- orthorhombic intermetallic Ag₃CuCo₂Sn₂ in Amm2, +3% uniaxial strain along [100]: CHGNet 0.3.0 (machine-learned potential) energy relative to the unstrained cell 3.509 meV/atom, uniaxial stress, positive in tension 2.190 GPa
- tetragonal gold vanadium fluoride (AuVF₆) in P4₂/mcm: PBE+U formation energy -2.24 eV/atom
- fluorite-type AuGa₂: MACE-MPA-0 (machine-learned potential) volume 19.9 Å³/atom [measured: volume = 18.57 Å³/atom (diffraction)]
- orthorhombic Al₅P₃As₂ in Imm2: r²SCAN volume 21.4 Å³/atom
- Sn2CO2 in I-4m2, at 1.5 GPa: SevenNet-l3i5 (machine-learned potential) volume 15.0 Å³/atom
- In2AlGaO6 in R3, +0.8% biaxial strain in the (0001) plane: GGA-PBEsol energy relative to the unstrained cell 1.737 meV/atom, mean in-plane stress, positive in tension 3.147 GPa
- MgZnO2 in Pmc21: GGA-PBE density 4.116 g/cm³, mean distance to the nearest neighbour 1.988 Å
- TiNbGe2Si2 in C2, -1.6% biaxial strain in the (100) plane: GGA-PBE calculated band gap 0.00 eV
- tetragonal platinum thallium silicide (Pt₅TlSi) in P4/mmm, +2.25% biaxial strain in the (001) plane: PBE+rVV10L density of states within about 0.2 eV of the Fermi level 0.564 states/eV per atom
- stishovite (SiO2) in P42/mnm, +4.5% uniaxial strain along [110], other dimensions held: GGA-PBEsol static dielectric constant 15.2 [measured: unstrained SiO2 (amorphous, vitreous silica): static permittivity = 3.8 (293 K)]
- orthorhombic titanium lead silicide (Ti₂PbSi) in Pmn2₁: GGA-PBE volume 18.9 Å³/atom
- orthorhombic intermetallic TaW in Cmmm: GGA-PBEsol volume 16.5 Å³/atom
- Bi₄S₃Te₃, isolated sheet, +2% uniaxial strain in its plane, at right angles to a shortest lattice vector: DFT-LDA hole mass (harmonic mean over directions) 0.659 m_e
- cubic scandium aluminum nitride (ScAl₃N₄) in Pm3̄m, at 12 GPa: GGA-PBE volume 8.9 Å³/atom
- Nb2CN in Imm2, -1.5% biaxial strain in the (010) plane: r²SCAN density of states within about 0.2 eV of the Fermi level 0.501 states/eV per atom, mean Fermi velocity 3.549 10⁵ m/s, energy relative to the unstrained cell 11.65 meV/atom, mean in-plane stress, positive in tension -11.00 GPa
- monoclinic AsPN₂Br₄ in Cm: PET-MAD-S 1.6+D3(BJ) (machine-learned potential) (remark: without LO-TO splitting) highest zone-center phonon 1103 cm-1